DFT results

ZnNiLa₂O₆ [R3̄], uniaxial strain ∥ [0001]: -1.5% by GGA-PBEsol → lattice constant a 5.524 Å, lattice constant c 12.82 Å, density 7.320 g/cm³, mean distance to the nearest neighbour 2.000 Å, shortest distance from Ni to its first shell of neighbours 1.877 Å, longest distance from Ni to its first shell of neighbours 1.877 Å
Pd₃Ir₂ [Immm] by GGA-PBEsol → lattice constant a 2.720 Å, lattice constant b 3.872 Å, lattice constant c 13.56 Å, density 16.37 g/cm³, mean distance to the nearest neighbour 2.679 Å, shortest distance from Ir to its first shell of neighbours 2.636 Å
1T-cobalt ditelluride by SevenNet-l3i5 (machine-learned potential) (remark: doubtful: it includes the strain energy of another functional's geometry) → energy of formation -0.24 eV per atom [measured: CoTe2 (Pnnm): formation enthalpy -19.5 kcal/mol (measured at 603-723 K, corrected to 298 K with estimated heat capacity change, emf cell)]
LaIn2BO6 [R32] by PET-OMAD-S (machine-learned potential) → volume 12.8 Å³ per atom
Hf₂LaNaTe₆ [Amm2] by r2SCAN meta-GGA (remark: doubtful: it includes the strain energy of another functional's geometry) → energy of formation -0.95 eV per atom
Pb3STe2 [P-3m1] by r2SCAN meta-GGA → shear modulus (Hill average) 27.06 GPa, Young's modulus (Hill average) 67.99 GPa, elastic constant C11 80.47 GPa, elastic constant C12 24.92 GPa, elastic constant C13 35.11 GPa
Ti₂CuRu [P4/mmm] by rev-vdW-DF2 → density of states within about 0.2 eV of the Fermi level 0.972 states/eV per atom, mean Fermi velocity 2.643 10⁵ m/s
GaIn₅Se₆, nanosheet, both in-plane lattice constants changed by +1.2% by GGA-PBE → electron affinity 4.63 eV
Zn2SnGeO6 [R3], +2.25% biaxial strain in the (0001) plane by r2SCAN meta-GGA → mean in-plane stress, positive in tension 8.915 GPa
hafnium titanate [P2₁2₁2], -3% (001) biaxial strain, out-of-plane dimension fixed by GGA-PBE → mean distance to the nearest neighbour 1.932 Å, shortest distance from O to its first shell of neighbours 1.873 Å, longest distance from O to its first shell of neighbours 2.158 Å
HfSSe, nanosheet by HSE06 hybrid DFT → ionization potential 6.42 eV
ScBa2TaO6 [P4/mmm], P4/mmm order with 67% unlike pairs by MACE-MPA-0 (machine-learned potential) → bulk modulus 144 GPa
NiRuGeSi [Pmn2₁], uniaxial strain ∥ [100]: -3% by GGA-PBEsol → calculated band gap 0.00 eV
Ir2PtNiSi4 [Pm], -1.6% biaxial strain in the (100) plane by GGA-PBE → volume 14.0 Å³ per atom
ZrNiLi₂O₄ [C2/m], uniaxial strain ∥ [010]: -1.6% by PW91 → mean electron mass 2.29 electron masses
CuAu-ordered Ga₂AsSb, (001) in-plane biaxial strain of +1.2% by r2SCAN meta-GGA (remark: without LO-TO splitting) → top optical phonon 240 cm⁻¹
Hg₅Se₄Te [I4̄m2] by PET-OMat-S (machine-learned potential) (remark: without LO-TO splitting) → top optical phonon 149 cm⁻¹
ZrNbPb₂O₆ [Fm3̄m], uniaxial strain ∥ [110]: +1% by r²SCAN+rVV10 → calculated band gap 0.00 eV
InCu [R3̄m], at 15 gigapascals by GGA-PBE → lattice constant a 2.991 Å, lattice constant c 12.34 Å, density 9.291 g/cm³, mean distance to the nearest neighbour 2.686 Å, shortest distance from In to its first shell of neighbours 2.686 Å, longest distance from In to its first shell of neighbours 2.686 Å
MoSnNa₂O₆ [R3̄] by GGA-PBEsol → energy of formation -1.92 eV per atom
Sc₂LaN₃ [P3̄m1] by HSE06 hybrid DFT (remark: doubtful: the step to a band edge, which was taken from another method's bands, may not hold here) → calculated smallest direct gap 1.004 eV
ZrTiN2 [P4/mmm] by PET-OMat-S (machine-learned potential) → elastic constant C44 109.5 GPa, Poisson's ratio (Hill average) 0.275, longitudinal speed of sound in a polycrystal 8.308 km/s, transverse speed of sound in a polycrystal 4.626 km/s, elastic Debye temperature 689.1 K
silica [C2/c] by HSE06@PBE → calculated smallest direct gap 7.404 eV [measured: SiO2 (P42/mnm): optical gap 8.75 eV (single crystal, 290 K, optical absorption threshold)]
AlInO₃ [Imma], (010) in-plane biaxial strain of -1% by GGA-PBE → lattice constant a 5.255 Å, lattice constant b 7.664 Å, lattice constant c 5.058 Å, density 6.188 g/cm³, mean distance to the nearest neighbour 1.950 Å, shortest distance from O to its first shell of neighbours 1.892 Å